First-principles data

formula & space group & system & method & calculated Eg [eV] & lab value \\
\hline
CsSc3Te4 & No. 164 & - & GGA-PBEsol & 0.00 & - \\
MgAl2ZrN4 & No. 164 & - & HSE & 2.45 & - \\
KNaSrTeI2 & No. 72 & - & HSE & 3.53 & - \\
Ra2Ba2O(O2)3 & P4/nmm & - & HSE & 3.11 & - \\
Sc2CuSi & Amm2 & - & r²SCAN+rVV10 & 0.00 & - \\
HgWS2 & No. 187 & - & HSE & 0.07 & - \\
weberite-type La3TaO7 & Cmcm & - & HSE & 5.03 & band gap 4.6 eV (orthorhombic weberite) \\
Na22Sb7S31 & P1 & - & HSE & 1.43 & - \\
InGaBr3 & Pc & - & r²SCANh & 3.56 & - \\
orthorhombic cadmium metastannate & - & - & HSE & 2.61 & optical gap 3.0 eV (at an unstated temperature) \\
Lu7CdW4O24 & No. 1 & - & r²SCAN+U & 0.00 & - \\
CdI2-type hafnium disulfide & - & - & r²SCAN+D4 & 1.43 & band gap 1.96 eV (n-type) \\
Li2Al2Ta2O9 & No. 165 & - & r²SCAN & 3.96 & - \\
Y3HO3ClF & No. 164 & - & r²SCAN+rVV10 & 2.18 & - \\
Cs8Pb7SnO12 & P21/m & - & HSE & 3.09 & - \\
Li3InSiTeSe4 & No. 4 & - & r²SCAN & 1.98 & - \\
Zr5Ni2Sb & I4/mcm & - & r²SCAN & 0.00 & - \\
LiLa4AlO8 & No. 65 & - & HSE & 3.71 & - \\
Rb3La3Ta4NbReO21 & No. 1 & - & r²SCANh & 1.78 & - \\
WSi2N4 & No. 160 & - & evGW0 & 3.18 & - \\
BaThS3 & No. 62 & - & HSE & 2.39 & - \\
Fe7Co & Im-3m & - & r²SCAN & 0.00 & - \\
Au7Zn & No. 139 & - & r²SCAN & 0.00 & - \\
AlSeF7 & No. 2 & start: HSE06 & GW (G0W0@HSE06) & 10.23 & - \\